Calculations on CuMg$_{24}$Cd$_7$O$_{31}$F (Cm) with r2SCANh yield an average volume per atom of 13 Å³/atom.
Calculations on Bi5Hf2Ta15Nb2O54 (P1) with r2SCANh yield an average volume per atom of 13 Å³/atom.
With r²SCAN, we obtain for Yb$_3$AsN (Pm-3m) an average volume per atom of 20 Å³/atom.
Calculations on Lu$_2$ZnSe$_4$ (P-3m1) with r2SCAN+rVV10 yield an average volume per atom of 25 Å³/atom.
Calculations on 1:2 ordered perovskite barium zinc tantalum oxide with HSE yield an average volume per atom of 14 Å³/atom.
With r2SCAN+U, we obtain for TlAl7Cr7SnSb8O48 (C2) an average volume per atom of 10 Å³/atom.
Calculations on Li3AcAs2 (P-3m1) with r²SCAN yield an average volume per atom of 21 Å³/atom.
Calculations on In$_{15}$IrV$_{15}$AsO$_{64}$ (P1) with r²SCAN yield an average volume per atom of 11 Å³/atom.
Calculations on CuHgPS$_4$ (Pna2$_1$) with r²SCAN yield an average volume per atom of 21 Å³/atom.
With r²SCAN, we obtain for Ti8N7 (P4332) an average volume per atom of 10 Å³/atom.
Calculations on Li4ThBi2Te (R-3m) with r2SCAN+rVV10 yield an average volume per atom of 26 Å³/atom.
With r2SCAN+U, we obtain for Ce3(PO4)4 (P-1) an average volume per atom of 12 Å³/atom.
With r²SCAN, we obtain for GdGa$_{18}$B$_5$N$_{24}$ (P1) an average volume per atom of 11 Å³/atom.
Calculations on Ga$_5$Al$_4$SbAs$_6$P$_2$ (Imm2) with HSE yield an average volume per atom of 23 Å³/atom.
Calculations on Hf$_2$Ta$_3$C$_5$ (C2/m) with r²SCAN yield an average volume per atom of 12 Å³/atom.
Calculations on Cs5AsS4F2 (Cm) with HSEsol yield an average volume per atom of 35 Å³/atom.
With r²SCAN, we obtain for caesium graphite (Cmmm) an average volume per atom of 14 Å³/atom.
Calculations on Cs$_2$NaAl$_2$AsSe$_3$ (Pnma) with r2SCAN+rVV10 yield an average volume per atom of 31 Å³/atom.
Calculations on TiSi$_2$O$_6$ (C2) with HSE yield an average volume per atom of 15 Å³/atom.
Calculations on PbSiO$_4$ (I4$_1$/amd) with r²SCAN yield an average volume per atom of 12 Å³/atom.
With r2SCAN+rVV10, we obtain for BaAg2GeS4 (I-42m) an average volume per atom of 23 Å³/atom. In experiments on it, the volume is 23.36 Å³/atom (diffraction).
With HSEsol, we obtain for Mg$_9$Zn$_2$GaSe$_{12}$ (Cm) an average volume per atom of 25 Å³/atom.
With r²SCAN, we obtain for MnZn$_{15}$Ge$_{16}$As$_{24}$P$_8$ (P1) an average volume per atom of 22 Å³/atom.
Calculations on Ba$_2$HfTiS$_6$ (P3m1) with r2SCAN+rVV10 yield an average volume per atom of 24 Å³/atom.
Calculations on W$_8$TcSi (Pmma) with r²SCAN yield an average volume per atom of 15 Å³/atom.
With r²SCAN, we obtain for HfCo5 (F-43m) an average volume per atom of 12 Å³/atom.
Calculations on zinc(II) carbonate (P3$_1$21) with r²SCAN yield an average volume per atom of 11 Å³/atom. When ZnCO3 (R-3c) is measured, the volume is 9.39 Å³/atom (diffraction).
Calculations on Tm$_2$Ni$_{12}$As$_7$ (P-6) with r²SCAN yield an average volume per atom of 13 Å³/atom.
With r²SCAN, we obtain for Zr$_4$N$_5$H (I4) an average volume per atom of 12 Å³/atom.
With r2SCAN+rVV10, we obtain for NiRhAl2 (P4/mmm) an average volume per atom of 12 Å³/atom.
Calculations on Ra$_5$N$_3$ (R-3m) with r2SCAN+rVV10 yield an average volume per atom of 34 Å³/atom.
With r²SCAN, we obtain for Ba$_6$Ti$_4$Nb$_4$O$_{19}$ (Fmm2) an average volume per atom of 14 Å³/atom.